First-principles data

When In2PAs [Pm] ((100) plane strained biaxially by +1.5%) is calculated with DFT (r2SCAN), the volume per atom is 27.6 Å^3/atom.
When In3AuSr4 [Pmm2] is calculated with DFT (PBEsol) (remark: doubtful: it relaxed to a cell whose proportions differ from the given one's by over 8%), the volume per atom is 32.6 Å^3/atom.
We ran PET-OMat-S (machine-learned potential) on Sn4GeS4Se [R3m] and found that its volume per atom is 25.1 Å^3/atom.
We ran rev-vdW-DF2 on NbMoSe4 [R3m] and found that its volume per atom is 21.1 Å^3/atom.
When Ti4Si2CN [P-3m1] is calculated with optB88-vdW, the volume per atom is 12.7 Å^3/atom.
When Ba2CoB2O6 [R-3m] is calculated with DFT (r2SCAN), the volume per atom is 12.4 Å^3/atom.
We ran HSE06+D3 on GaBN2 [P-6m2] (2 GPa) and found that its volume per atom is 12.3 Å^3/atom.
When Cu8CoTi7 [Pmm2] ([001] axis strained uniaxially by -1.5%) is calculated with MACE-MPA-0 (machine-learned potential), the volume per atom is 14.0 Å^3/atom.
When InCd2CuS4 [Cm] is calculated with MACE-MPA-0 (machine-learned potential), the volume per atom is 24.1 Å^3/atom.
When C2H10N2S5 [P21212] is calculated with r²SCAN+D3(BJ), the volume per atom is 13.2 Å^3/atom.
When AgAu2Y3Cd2Mg [Ama2] is calculated with PET-MAD-S 1.6 (machine-learned potential), the volume per atom is 22.7 Å^3/atom.
When InPd2Hf [P4/mmm] ([100] axis strained uniaxially by -1.5%) is calculated with r²SCAN+SOC, the volume per atom is 18.0 Å^3/atom.
We ran DFT (PBEsol) on tetragonal Mo2B ([001] axis strained uniaxially by +1%) and found that its volume per atom is 12.0 Å^3/atom. In experiments on unstrained Mo2B (I4/mcm), the volume is 12.15 Å³/atom (diffraction).
When NiCo2Ti3Si3 [Amm2] is calculated with DFT (r2SCAN), the volume per atom is 12.8 Å^3/atom.
When InGaRu4Sc2 [P4/mmm] is calculated with vdW-DF2, the volume per atom is 17.1 Å^3/atom.
When AgPdTi2 [Fm-3m] is calculated with PET-OMat-S (machine-learned potential), the volume per atom is 16.8 Å^3/atom.
We ran PET-OMat-S (machine-learned potential) on Sn6AgNi [P3] and found that its volume per atom is 24.8 Å^3/atom.
When TiYCl6 [Fm-3m] is calculated with SevenNet-l3i5 (machine-learned potential), the volume per atom is 32.5 Å^3/atom.
When body-centered cubic Sr ((111) plane strained biaxially by -1.5%) is calculated with optB88-vdW, the volume per atom is 50.1 Å^3/atom. As measured, unstrained Sr (Fm-3m) has a volume of 56.32 Å³/atom (diffraction).
We ran r²SCAN+D3(BJ) on VSn4Te10 [P-3m1] (-2% uniaxial strain along [11-20]) (remark: doubtful: it relaxed to a cell whose proportions differ from the given one's by over 8%) and found that its volume per atom is 31.0 Å^3/atom.
When Cu13Pd2 [P-1] ((001) plane strained biaxially by +1.5%) is calculated with MEAM (force field), the volume per atom is 12.1 Å^3/atom.
When FeY2C2 [C2/m] ((001) plane strained biaxially by -1.5%) is calculated with DFT (PBEsol), the volume per atom is 14.8 Å^3/atom.
We ran PET-OMat-S+D3(BJ) (machine-learned potential) on C4H8CuN2O4 [P21/c] and found that its volume per atom is 8.3 Å^3/atom. In the lab, it shows a volume of 8.43 Å³/atom (298 K, diffraction).
We ran DFT (r2SCAN) on SnAg2GeSi2P6 [P1] (ordering with P1 symmetry, 50% of pairs unlike) and found that its volume per atom is 21.0 Å^3/atom.
When PtS [P42/m] is calculated with hybrid DFT (HSE06), the volume per atom is 17.0 Å^3/atom. Experiment gives PtS (P42/mmc) a volume of 18.36 Å³/atom (diffraction).
We ran hybrid DFT (HSE06) on ScAgCu2F8 [I-4] (+1.2% biaxial strain in the (001) plane) and found that its volume per atom is 12.7 Å^3/atom.
When PbFeBa2O6 [Fm-3m] (6 GPa) is calculated with PET-OMat-S (machine-learned potential) (remark: not the ground state), the volume per atom is 13.9 Å^3/atom.
We ran DFT (PBEsol) on NpSb2 [Cmce] and found that its volume per atom is 25.8 Å^3/atom.
When Ti5S4Se6 [C2/m] (ordering with C2/m symmetry, 53% of pairs unlike) is calculated with rev-vdW-DF2, the volume per atom is 20.4 Å^3/atom.
We ran LAK on Ru ([11-20] axis strained uniaxially by +1.5%) and found that its volume per atom is 14.2 Å^3/atom. Experimentally, unstrained Ru (P63/mmc) has a volume of 13.57 Å³/atom (diffraction).
When C6H13ClN2 [Cmc21] (1 GPa) is calculated with r²SCAN+D3(BJ), the volume per atom is 7.5 Å^3/atom. Experiment gives C6H13ClN2 (Cmc21) at ambient pressure a volume of 8.37 Å³/atom (120 K, diffraction).
When Y2S3 [Fddd] ((001) plane strained biaxially by -1%) is calculated with CHGNet 0.3.0 (machine-learned potential), the volume per atom is 26.2 Å^3/atom. In experiments on unstrained Y2S3 (P21/m), the volume is 23.57 Å³/atom (293 K, diffraction).